r2SCAN predicts that MgNiIn2 [Cmcm] has a ρλ along the worst axis of 19.1 ×10⁻¹⁶ Ω m². HSE06 predicts that Sr2CePaAs4 [P2/m] has a theoretical energy gap of 0.67 eV. Experimentally, CH3EuO7S (P43) has a volume of 10.66 Å³/atom (296 K, diffraction). r2SCAN+rVV10 gives CH3EuO7S [P43] an atomic volume of 10.5 Å³ per atom. r2SCAN+U gives K2AgPu3O12 [R-3m] an absolute local spin moment on Pu including SOC of 0.99 μ_B and a net μ_spin (SOC) of 0.97 μB per formula unit. r2SCAN predicts that V3CrRu4 [Pmmm] has a real part of the dielectric function at 633 nm of 8.2 and an Im(ε) at 633 nm of 37. HSE06 predicts that FrMn2P6O18 [C2/m] has a theoretical energy gap of 0.00 eV. r2SCAN gives CeRu2Al10 [Cmcm] a bulk modulus B_0 of 117 GPa. r2SCAN predicts that TaWCo6 [P-6m2] has a logarithmic derivative of the magnetic moment with respect to volume of 2.99 and a B of 229 GPa. r2SCAN gives LaPdAuSn2 [P21/m] a reflectivity at 450 nm of 46 %, a reflectivity at 550 nm of 56 %, a reflectivity at 633 nm of 55 % and a reflectivity at 650 nm of 55 %. r2SCAN gives Zr2Pd3Au3 [R32] a real part of the dielectric function at 633 nm of 15 and an Im(ε) at 633 nm of 30. r2SCAN+U predicts that MgSc2V2O8 [C2] has a net magnetization of 0.14 T. r2SCAN predicts that SrYAl3O7 [Cmm2] has a per-atom electron population of the occupied Y(4d) states of 1.1, a centre of gravity of the occupied Y 4d states with respect to the top of the valence band of -2.17 eV, a per-atom electron population of the occupied Al(3p) states of 0.7, a centre of gravity of the occupied Al 3p states with respect to the top of the valence band of -2.89 eV, a per-atom electron population of the occupied O(2p) states of 5.2 and a centre of gravity of the occupied O 2p states with respect to the top of the valence band of -1.83 eV.